Q: What does PBEsol give for InBi2Ga3N6 (space group P31m) (on the lattice of Y2InGa3N6)?
A: The average nearest-neighbor distance is 1.995 Å and the average nearest-neighbor distance at the 4-coordinate Bi site is 2.296 Å.

Q: What does HSE06 give for Pb3 S2 Se2 Zn1 (space group P3m1)?
A: The theoretical E_gap is 1.36 eV.

Task: estimate the HSE06@PBE result for Ru4Ge3Si (space group R3) (-2.25% biaxial strain in the (0001) plane, other dimensions held) (remark: doubtful: the k-points may have missed a band edge, or a crossing of bands).
Answer: theoretical E_gap 0.36 eV

Task: estimate the PBEsol result for Fe₂Pd intermetallic (space group I4/mmm).
Answer: magnetic moment per atom 1.90 μ_B/atom

Task: estimate the PBEsol result for Ag3 As1 Ca3 P2 (space group P6̄) (-3% axial strain in the [11̄00] direction).
Answer: total energy per atom referenced to zero strain 6.627 meV atom⁻¹ and uniaxial stress σ (positive in tension) -3.615 GPa

Experimentally, Si3N4 (P63/m) at ambient pressure has a volume of 10.39 Å³/atom (200 K, diffraction).
Q: What does PBEsol give for β-silicon nitride (space group P6₃/m) (4 GPa, relaxed from the P63 structure)?
A: The cell volume per atom is 10.3 Å3/atom.

Experimentally, HfO2 (phase not stated) has a band gap of 5.6 eV (approximate, gate dielectric).
Q: What does HSE06@PBE give for anatase hafnium oxide?
A: The theoretical E_gap is 6.22 eV.

Task: estimate the LDA result for Ta₂VC₃ (tantalum vanadium carbide) (space group Immm).
Answer: maximum first-shell Ta–neighbour separation r_max 2.200 Å